DFT results

We ran PBEsol on W$_{3}$NbSi$_{3}$Ge (space group #25) and found that its lattice constant a is 2.728 Å, its lattice constant b is 4.847 Å, its lattice constant c is 9.060 Å, its density is 11.11 g/cm³, its mean distance to the nearest neighbour is 2.607 Å and its mean distance from Nb to its 12 nearest neighbours is 2.802 Å.

When Ti$_{2}$WTaN$_{4}$ (space group #156) is calculated with PBEsol, the lattice constant a is 2.878 Å and the lattice constant c is 22.14 Å.

We ran CHGNet 0.3.0 (machine-learned potential) on MgCd$_{5}$S$_{5}$Se (space group #157) and found that its volume is 26 Å³ per atom.

We ran LDA on the thallium gallium ditelluride (101) surface (space group #140) (10.5 Å thick film) and found that its ionization energy is 4.9 eV.

When InSb$_{3}$Se$_{3}$Te$_{3}$ (space group #6) is calculated with PET-OMat-S+D3(BJ) (machine-learned potential), the bulk modulus is 40 GPa.

We ran PBE on ZrHf (space group #166) and found that its formation energy is 0.1 eV per atom.

We ran PBEsol on a neutral H interstitial defect ($\mathrm{H_{i}}$) in wurtzite aluminium nitride (space group #186) (supercell size: 36 atoms) and found that its theoretical widest gap near the Fermi level is 1.665 eV and its theoretical gap between filled and empty levels is 0.000 eV. In the lab, undoped AlN (wurtzite, P63mc) shows a band gap of 6.28 eV (300 K).

When a two-dimensional structure of WNbS$_{2}$Se$_{2}$ (space group #8) (2L) is calculated with PBE+D3(BJ) (remark: doubtful), the work function is 5.4 eV.

When Pt2Mo-type Ni$_{2}$V is calculated with LDA, the density of states within about 0.2 eV of the Fermi level is 0.866 states/eV per atom and the mean Fermi velocity is 3.479 10⁵ m/s.

We ran PBE on a neutral Zn antisite on the Si site ($\mathrm{Zn_{Si}}$) in chalcopyrite zinc silicon diarsenide (-1% biaxial epitaxial strain on (001) (ordered-phase indexing), 32-atom simulation cell, elemental phases as reference) (remark: doubtful: it includes the strain energy of another functional's geometry) and found that its formation energy is 0.9 eV.

When a two-dimensional structure of indium(II) sulfide (space group #160) (4L) is calculated with revPBE+D3(BJ) (remark: doubtful), the electron affinity is 4.7 eV.

When the zirconium nitride fluoride (001) surface (space group #14) (10.6 Å thick film) is calculated with PBEsol, the theoretical smallest direct gap is 1.566 eV.

When a neutral I vacancy (site 2 of 2) in TlPbI3 (space group Cmcm) (30-atom cell) is calculated with r2SCAN, the theoretical widest gap near the Fermi level is 1.159 eV and the theoretical gap between filled and empty levels is 0.470 eV. Experiment gives undoped TlPbI3 (Cmcm) a band gap of 2.3 eV (indirect).

When manganese aluminium boride MAB phase (space group #65) is calculated with PBE, the density of states within about 0.4 eV of the Fermi level is 0.561 states/eV per atom, the spin polarisation near the Fermi level is 20.19 % and the largest spin moment on one atom is 0.403 μB. Experiment gives Mn2AlB2 (Cmmm) an ordered moment of 0.71 μB (for Mn, at 1.6 K, by neutron diffraction).

We ran PET-OMat-S (machine-learned potential) on TaNb5N6 (space group P-6m2) and found that its formation energy is -1.2 eV per atom.

When TiHf$_{2}$C$_{3}$ (space group #139) is calculated with r2SCAN, the volume is 12 Å³ per atom.